Computed values

With HSE06 hybrid DFT, we obtain for Y2ScInN4 [P4/mmm, no. 123] ((001) plane strained biaxially by +1.5%) a volume per atom of 14 Å³ per atom.
With MACE-MPA-0 (machine-learned potential), we obtain for LaPtIn3 [I4mm, no. 107] a volume per atom of 25 Å³ per atom.
With GGA-PBEsol, we obtain for CsAuCuTe2 [Cmme, no. 67] a volume per atom of 31 Å³ per atom.
Calculations on NaCaLaH6 [P3, no. 143] with HISS yield a volume per atom of 13 Å³ per atom.
With SevenNet-l3i5 (machine-learned potential), we obtain for CaNi3Al2 [P6/mmm, no. 191] (pressurized to 8 GPa) a volume per atom of 14 Å³ per atom.
Calculations on ScAlN2 [P4/nmm, no. 129] with DFT-LDA yield a volume per atom of 10 Å³ per atom.
Calculations on SnZr2S2Se4 [C2] with r²SCAN+rVV10 yield a volume per atom of 25 Å³ per atom.
With SevenNet-0+D3(BJ) (machine-learned potential), we obtain for Sc2TaNbO8 [P-1, no. 2] a volume per atom of 12 Å³ per atom.
With r²SCAN+D3(BJ)-ATM, we obtain for YOCl [R-3m, no. 166] a volume per atom of 19 Å³ per atom. When YOCl (P4/nmm) is measured, the volume is 16.75 Å³/atom (diffraction).
With PET-OMat-S+D3(BJ) (machine-learned potential), we obtain for BaCaO2 [Pmma, no. 51] a volume per atom of 18 Å³ per atom.
Calculations on LiSe8 [C2/m] with rVV10 yield a volume per atom of 26 Å³ per atom.
Calculations on PdCu4Sb [F-43m] with r²SCAN-L yield a volume per atom of 14 Å³ per atom.
With r2SCAN meta-GGA, we obtain for ScSbO4 [Cmmm, no. 65] ((010) plane strained biaxially by -1%) a volume per atom of 12 Å³ per atom.
Calculations on Ta2Si [I4/mcm, no. 140] with PET-OMAD-S (machine-learned potential) yield a volume per atom of 16 Å³ per atom.
With r²SCAN+D3(BJ), we obtain for N2O [Pnma, no. 62] a volume per atom of 15 Å³ per atom.
With r²SCAN+SOC, we obtain for In3AlSbP3 [Pmm2, no. 25] a volume per atom of 26 Å³ per atom.
With PET-OMat-S+D3(BJ) (machine-learned potential), we obtain for MgCd2Hg2Te5 [R3m, no. 160] ((0001) plane strained biaxially by +2%) a volume per atom of 35 Å³ per atom.
Calculations on CsScS2 [C2/c, no. 15] with GGA-PBEsol yield a volume per atom of 35 Å³ per atom.
Calculations on Cd5Se4Te [I4/m, no. 87] with SevenNet-l3i5 (machine-learned potential) yield a volume per atom of 25 Å³ per atom.
Calculations on RbInAsH [P3m1, no. 156] with HSE06 hybrid DFT yield a volume per atom of 27 Å³ per atom.
With PET-OMAD-S (machine-learned potential), we obtain for AgInSb [Ima2, no. 46] a volume per atom of 23 Å³ per atom.
With r2SCAN meta-GGA, we obtain for Nb5Cr [Cmmm, no. 65] a volume per atom of 17 Å³ per atom.
With MS2, we obtain for BaSr3Te4 [Pm-3m, no. 221] a volume per atom of 39 Å³ per atom.
With GGA-PBEsol, we obtain for ScZrGe [P4/nmm] a volume per atom of 20 Å³ per atom.
With GGA-PBEsol, we obtain for Ti3Fe2Ga3 [P-62m] a volume per atom of 14 Å³ per atom.
With r2SCAN meta-GGA, we obtain for Ti2TaGeSi5 [C2, no. 5] a volume per atom of 14 Å³ per atom.
With r2SCAN meta-GGA, we obtain for Pt9CdIn2 [P-3m1, no. 164] a volume per atom of 16 Å³ per atom.
With HSE06 hybrid DFT, we obtain for InGa2AlAs4 [I-4, no. 82] a volume per atom of 24 Å³ per atom.
With GGA-PBEsol, we obtain for MgHgS2 [P3m1] (+1.5% uniaxial strain along [1-100]) a volume per atom of 24 Å³ per atom.
Calculations on zinc-blende BeO with SevenNet-0 (machine-learned potential) yield a volume per atom of 7 Å³ per atom. In the lab, BeO (P63mc) shows a volume of 6.90 Å³/atom (diffraction).
Calculations on KAuCl2 [C2/m, no. 12] with optB88-vdW yield a volume per atom of 37 Å³ per atom.
Calculations on Zn2InHgAl2 [P4mm] with r²SCAN+D3(BJ) yield a volume per atom of 18 Å³ per atom.